Simulation summary

## HfZrS4, sheet
HSE06@PBE results
computed E_gap: 2.05 eV

## WVSSe₃ (P3m1, trigonal)
PBE results
computed E_gap: 0.00 eV

## AlGa₂P₃ (P3m1, trigonal)
HSEsol results
computed E_gap: 2.22 eV

## Mg4ZrN4 (P-43m), +1% biaxial strain in the (001) plane
PBE results
computed E_gap: 2.35 eV

## AlZr₄N₃ (P6₃/mmc, hexagonal)
TPSS results
computed E_gap: 0.00 eV

## HfS₂ (I4̄2d, tetragonal)
PBE+D3(BJ) results
computed E_gap: 1.94 eV
measured: HfS2 (P-3m1): band gap 2.06 eV (an indirect gap, at 20 K, by optical transmittance and thermoreflectance, on a single crystal)

## ZnMgO₂ (Cmmm, orthorhombic), (001)-plane biaxial strain: +1.6%, cell clamped out of plane
HSE06@PBE results
computed E_gap: 3.58 eV
measured: ZnMgO2 (alloy, P63mc): band gap 4.5 eV (film)

## rutile SnO₂
HSE06 results
computed E_gap: 2.35 eV
measured: band gap 3.5 eV (n-type electrode)

## HfGeSi₂O₈ (R3m, rhombohedral)
HSE06@PBE results
computed E_gap: 5.68 eV

## SnZrBa₂O₆ (P4/mmm, tetragonal)
r2SCAN results
computed E_gap: 2.92 eV
measured: BaZr0.5Sn0.5O3 (alloy, Pm-3m): band gap 4.2 eV (UV-vis diffuse reflectance at room temperature)

## AlScIn₂N₄ (R3m, rhombohedral), at the lattice parameters of Y₂ScAlN₄
PBEsol results
computed E_gap: 1.17 eV

## TaAlLa₂O₇ (Cmmm, orthorhombic)
PBEsol results
computed E_gap: 0.63 eV

## Ga₃PAs₂ (P6₃mc, hexagonal)
GW (G0W0@PBE) results
computed E_gap: 1.48 eV

## GeSi₇C₈ (Pm, monoclinic)
HSE06@PBE results
computed E_gap: 2.95 eV

## PbSnCs₂Cl₆ (P4/mmm, tetragonal)
optB88-vdW results
computed E_gap: 1.34 eV

## Bi₂O₂S (I4/mmm, tetragonal)
HSE06@PBE results
computed E_gap: 1.52 eV

## BN (Fmm2, orthorhombic), ε_[010] = -2%, uniaxial
TASK results
computed E_gap: 4.77 eV
measured: unstrained BN (phase not stated): band gap 5.9 eV (298 K)

## Pb2Hg2SeTe3 (Cm)
HSE06 results
computed E_gap: 1.10 eV

## Mg₃N₂O₈ (P2₁/c, monoclinic), ε_[001] = -1%, uniaxial
PBE+D3 results
computed E_gap: 4.99 eV

## Pb₂SbTaO₆ (Pmm2, orthorhombic)
r2SCAN results
computed E_gap: 0.79 eV

## Al₃AgLi₂O₆ (C2/m, monoclinic), biaxial ε∥ = -2.4%, (001) plane
PBE results
computed E_gap: 2.38 eV

## Ge₃Si₃N₈ (R3, rhombohedral), (0001)-plane biaxial strain: +1.6%, cell clamped out of plane
HSE06@PBE results
computed E_gap: 4.24 eV

## ZnMgAsI (P3m1, trigonal)
r²SCANh results
computed E_gap: 1.41 eV

## AlBN2 (Cm), +0.8% biaxial strain in the (100) plane
HSE06@PBE results
computed E_gap: 4.15 eV

## Al₂Sc₃N₅ (R3̄m, rhombohedral), biaxial ε∥ = +1%, (112̄0) plane
PBE results
computed E_gap: 0.34 eV

## NbLaBa₂O₆ (Fm3̄m, cubic)
GW (G0W0@PBE) results
computed E_gap: 4.35 eV

## Ga5AlAs6 (R3)
PBE0@PBE results
computed E_gap: 1.70 eV

## ZrHfSe₂Te₂, 2D form
HSEsol results
remark: doubtful: the step to a band edge, which was taken from another method's bands, may not hold here
computed E_gap: 0.23 eV

## PtCo₂RuSi₈ (R3m, rhombohedral)
PBE results
computed E_gap: 0.00 eV

## NiIr₁₁ (P6̄m2, hexagonal)
r²SCAN+SOC results
computed E_gap: 0.00 eV

## ScBiO₃ (R3c, rhombohedral), biaxial ε∥ = -1%, (0001) plane
PBEsol results
computed E_gap: 3.08 eV

## HfZr4N5 (I4/m)
PBE results
computed E_gap: 0.00 eV